Computed values

orthorhombic Mg₂SbAs₃ (#36), under 2 GPa pressure by M08-HX → calculated min. direct gap 3.579 eV
rhombohedral Fe₆Si (#166) by DFT (LDA) → magnetization M 1.7 μ_B/atom
trigonal HgCd₃Se₃Te (#156) by DFT (r2SCAN) → formation energy per atom -0.6 eV atom⁻¹
K2Te5 (C2/m) by r²SCANh → average volume per atom 38 Å³ per atom
rhombohedral Nb₄W₂PtCu (#166) by DFT (r2SCAN) → mass per unit volume 12.57 g/cm^3, mean nearest-neighbour distance 2.742 Å, unit-cell parameter a 4.536 Å, lattice parameter c 22.19 Å, mean bond length between the Pt site and its 8 nearest neighbours 2.795 Å
Ba2Mg6Si2Ge (Cm) by DFT (r2SCAN) → unit-cell parameter a 16.93 Å, lattice parameter b 9.219 Å, lattice parameter c 8.463 Å, mass per unit volume 3.190 g/cm^3, mean nearest-neighbour distance 2.872 Å, β angle of the conventional unit cell 120.0 degrees
r-TiAl₂, under biaxial strain of -0.8% in the (100) plane by EAM (force field) → average volume per atom 16 Å³ per atom; vs experiment: unstrained TiAl2 (Cmmm): volume 16.09 Å³/atom (diffraction)
rhombohedral AlB₃As₄ (#160), uniaxial strain ∥ [11̄00]: +3%, transverse dimensions constant by hybrid DFT (HSE06) → calculated band-gap energy 0.7 eV